Simulation summary

Calculations on GaAl2P3 (space group No. 44) (+1% uniaxial strain along [100]) with DFT (PBEsol) (remark: without LO-TO splitting) yield a highest optical phonon frequency at Γ of 438 1/cm.
With MACE-MPA-0 (machine-learned potential), we obtain for K2NaAuO (space group No. 123) a second-order elastic constant C44 of 15.25 GPa, a Poisson's ratio (Hill) of 0.253, a polycrystalline longitudinal sound velocity of 3.314 km s⁻¹, an aggregate shear-wave velocity V_S of 1.907 km s⁻¹ and a θ_D from elastic constants of 211.5 K.
With v2-sregTM, we obtain for CrIr3 (space group No. 221) (+1.5% biaxial strain in the (110) plane) a magnetic moment of 0.33 Bohr magnetons per atom.
With PBEsol+DMFT, we obtain for Co3GaAl2 (space group No. 123) a largest screened d-shell local moment in the paramagnetic phase of 0.171 Bohr magnetons, a max. d-shell μ_inst of 1.344 Bohr magnetons and a quasi-particle mass in units of the bare band mass of 1.419.
Calculations on TiIr2Al (space group No. 139) with PET-OMat-S (machine-learned potential) yield a modulus of rigidity (Hill average) of 102.3 GPa, a modulus of elasticity (Hill average) of 266.7 GPa, a second-order elastic constant C11 of 330.5 GPa, a second-order elastic constant C12 of 180.3 GPa, a second-order elastic constant C13 of 173.8 GPa and a second-order elastic constant C33 of 319.5 GPa.
Calculations on rutile chromium dioxide (space group No. 136) with PBEsol+U (remark: not the ground state) yield an electronic density of states near the Fermi level (within about 0.2 eV) of 0.213 states/eV per atom and a largest atomic spin magnetic moment of 2.076 Bohr magnetons.
With DFT (r2SCAN), we obtain for TaMo5 (space group Cmmm) (-1% biaxial strain in the (001) plane) an a of 4.439 Å, a lattice parameter b of 9.427 Å, a cell length c of 4.528 Å, a mass per unit volume of 11.58 g/cm³, a nearest-neighbor distance averaged over all atoms of 2.709 Å and a shortest Mo–neighbor distance in the first coordination shell of 2.694 Å.
Calculations on In3Ga4P4As3 (space group No. 160) with hybrid DFT (HSE06) yield an electron band mass of 0.08 mₑ.
With DFT (LDA), we obtain for AgMnSe2 (space group I-42d) (remark: not the ground state) an electronic density of states near the Fermi level (within about 0.2 eV) of 0.669 states/eV per atom and a largest atomic spin magnetic moment of 2.840 Bohr magnetons.
With HISS, we obtain for CoAl2Cu (space group No. 123) a magnetic moment of 0.26 Bohr magnetons per atom.
Calculations on ZrTiMo (space group I4mm) with MACE-MPA-0 (machine-learned potential) yield a compression modulus of 116 GPa.
Calculations on K2AlGaSe4 (space group No. 82) with MS-PBEl yield an electron band mass of 0.36 mₑ.
With DFT (PBEsol), we obtain for wurtzite magnesium sulphide (started as wurtzite) an aggregate shear-wave velocity V_S of 2.927 km s⁻¹ and a θ_D from elastic constants of 347.5 K.
Calculations on In4Co4BiSb3 (space group No. 215) (-1% uniaxial strain along [110]) with DFT (r2SCAN) yield a mass per unit volume of 8.907 g/cm³, a nearest-neighbor distance averaged over all atoms of 2.650 Å, a shortest Bi–neighbor distance in the first coordination shell of 2.736 Å, a d_max from Bi to its first coordination shell of 3.114 Å and an average Poisson strain of 0.344 %.
Calculations on PbS (lead(II) sulfide) (space group No. 11) with DFT (PBEsol) yield a V/N of 28.6 Å³ per atom. In experiments on PbS (Fm-3m), the volume is 25.91 Å³/atom (150 K, diffraction).
With DFT (r2SCAN), we obtain for NaBiS2 (sodium bismuth sulfide) (space group No. 166) a V/N of 23.9 Å³ per atom.